rhombohedral Nb3 Pt2 Zr3 (R32, rhombohedral); SCAN; DOS near E_F (about ±0.4 eV): 0.696 states/eV per atom
monoclinic C2 Si1 Ta1 (Cm, monoclinic); PET-OMat-S (machine-learned potential); formation energy from the elements: 0.03 eV atom⁻¹
orthorhombic Al1 Au2 Ca1 (Pnma, orthorhombic), (100) slab, 11.2 Å thick; vdW-DF2; work function: 4.52 eV
Mo2GeSi3 (P4mm); MACE-MPA-0 (machine-learned potential); atomic volume: 14.0 Å^3/atom
orthorhombic ordered K₀.₅Li₀.₅Br (Cmcm, orthorhombic), (010) slab, 7.2 Å thick; DFT-r2SCAN; EA: 2.17 eV
tetragonal zircon bismuth vanadate (I4₁/amd, tetragonal), (100) slab, 11.0 Å thick; HISS+SOC; EA: 4.65 eV
monoclinic potassium hexabromotellurate (P2₁/c, monoclinic), S_Br defect (site 2 of 3), 1 out of 24; DFT-HSE06; calculated largest energy gap near the Fermi level: 2.226 eV; calculated E_gap (HOMO-LUMO): 0.796 eV; cell spin magnetic moment: 1 Bohr magnetons; largest atomic spin magnetic moment: 0.270 Bohr magnetons; vs experiment: undoped K2TeBr6 (P21/c): optical gap = 2.17 eV (optical)
orthorhombic As1 In1 N4 Zn2 (Pmn2₁, orthorhombic); PET-MAD-S 1.6 (machine-learned potential); atomic volume: 12.4 Å^3/atom
trigonal silver hydrogen phosphate (P3₁12, trigonal); r2SCAN+rVV10; formation energy from the elements: -1.38 eV atom⁻¹
rhombohedral Hf1 Mg2 O6 Sn1 (R3, rhombohedral), Lu_Hf defect, 1 out of 4; WC; cell spin magnetic moment: 0.999 Bohr magnetons; largest atomic spin magnetic moment: 0.091 Bohr magnetons
LaNi2Zn5, (010) film, about 7 Å thick (on the ordered crystal's own axes), with Cd for the outermost Zn; DFT-HSE06; work function: 3.58 eV
rhombohedral lead metastannate (R3̄, rhombohedral), (112̄0) slab, 10.9 Å thick; DFT (LDA) (remark: doubtful: it includes the strain energy of another functional's geometry); surface formation energy: 0.81 J/m²
Rb2AgCrCl6 (Fm-3m), neutral Ag vacancy, 40-atom cell; DFT-HSE06; calculated largest energy gap near the Fermi level: 1.345 eV; calculated E_gap (HOMO-LUMO): 0.513 eV; cell spin magnetic moment: 11 Bohr magnetons; largest atomic spin magnetic moment: 2.978 Bohr magnetons
ZnSnSi2O7 (C2/c); r2SCAN+rVV10; calculated largest energy gap near the Fermi level: 3.610 eV; calculated E_gap (HOMO-LUMO): 3.610 eV
orthorhombic Ni2 P3 Ti4 (Amm2, orthorhombic), (010) slab, 16.1 Å thick; r2SCAN+rVV10; surface formation energy: 2.50 J/m²
monoclinic Ag1 Ba2 In2 (C2/m, monoclinic), (010) slab, 7.8 Å thick; DFT-HSE06 (remark: doubtful: it includes the strain energy of another functional's geometry); surface formation energy: 0.54 J/m²
rhombohedral Ba2 Cu1 Ni1 (R3m, rhombohedral), (112̄0) slab, 6.4 Å thick; DFT-PBEsol; DOS near E_F (about ±0.2 eV): 0.617 states/eV per atom
Nb6FeSn (Pm-3), Pb substituting for Sn, 1 in 4; r2SCAN+rVV10; spin polarisation near the Fermi level: 19.95 %; cell spin magnetic moment: 5.673 Bohr magnetons; largest atomic spin magnetic moment: 2.663 Bohr magnetons
monoclinic Br6 Na3 V1 (C2, monoclinic), (100) slab, 10.1 Å thick; DFT-PBEsol (remark: doubtful: the cells may differ in a second way, such as a distortion that only some of them made, so their differences needn't come from the stated change); surface formation energy: 0.13 J/m²
cubic Fr2 H6 Pd1 (Fm3̄m, cubic); r2SCAN+D3(BJ); calculated largest energy gap near the Fermi level: 3.730 eV; calculated E_gap (HOMO-LUMO): 3.730 eV
InAl3N2As2 (P3m1), (11-20) surface, 9.1 Å film; DFT-HSE06 (remark: doubtful: it includes the strain energy of another functional's geometry); surface formation energy: 0.26 J/m²
tetragonal Mg1 Nb1 Pt2 (P4/mmm, tetragonal), V_Nb⁰ defect, calculated in a cell of 32 atoms; DFT-PBEsol; DOS near E_F (about ±0.4 eV): 0.486 states/eV per atom
trigonal As1 Hf4 P1 Sb2 (P3̄m1, trigonal); DFT-r2SCAN; lattice parameter a: 3.852 Å; length of lattice vector c: 13.13 Å; ρ_calc: 10.47 g/cm^3; average nearest-neighbor distance ⟨d_NN⟩: 2.692 Å; minimum interatomic distance: 2.584 Å
cubic radium oxide (Fm3̄m, cubic), (110) slab, 16.0 Å thick; SCAN+rVV10 (remark: doubtful: it includes the strain energy of another functional's geometry); surface formation energy: 0.77 J/m²
WMoSi4C6 (P3m1), neutral C vacancy (site 5 of 6), 48-atom cell, from the pure elements; DFT-PBEsol; E_form: 1.58 eV
monoclinic Ge2 Sn1 Te3 (Cm, monoclinic), V_Te⁰ defect (site 4 of 6), calculated in a cell of 36 atoms; DFT-r2SCAN; average outward movement of the atoms coordinating the defect site: -0.228 Å; greatest distance moved by any host atom: 0.972 Å
tetragonal Hf1 Mg3 Sc4 (P4/mmm, tetragonal), (110) slab, 4.5 Å thick; DFT-PBEsol; surface formation energy: 1.16 J/m²
monoclinic As1 Ga3 P2 (Cc, monoclinic), As_P⁰ defect (site 1 of 2), 36-atom supercell, referenced to the pure elements; DFT-PBEsol; E_form: 0.22 eV
orthorhombic Al1 Co1 Ti1 (Cmcm, orthorhombic), V_Al⁰ defect, 36-atom supercell, referenced to the pure elements; BEEF-vdW (remark: doubtful: it includes the strain energy of another functional's geometry); E_form: 3.00 eV
orthorhombic Br2 Cu1 Li4 N1 (Immm, orthorhombic); PET-OMAD-S (machine-learned potential); atomic volume: 17.0 Å^3/atom
rhombohedral Au3 In1 Sc4 (R3̄m, rhombohedral); DFT-PBEsol; elastic stiffness c33: 174.7 GPa; elastic stiffness c44: 28.52 GPa; Poisson's ratio (Voigt–Reuss–Hill average): 0.352; longitudinal sound velocity v_l (polycrystalline): 4.000 km s⁻¹; transverse sound velocity v_t of the polycrystalline aggregate: 1.913 km s⁻¹; θ_D from elastic constants: 237.8 K
Cu2Sn3 (R-3c), (0001) surface, 10.5 Å film; HISS; calculated E_gap: 0.00 eV